Calculated properties

According to DFT-LDA, SrZrN2 (R-3m) has a density of 6.136 g/cm3, a mean nearest-neighbour distance of 2.337 Å, a lattice parameter along the a axis of 3.328 Å, a cell parameter along the c axis of 17.51 Å and a mean distance d_avg of the 6 nearest atoms from the Zr site of 2.251 Å. When SrZrN2 (R-3m) is measured, a = 3.373, c = 17.676 Å (powder X-ray diffraction).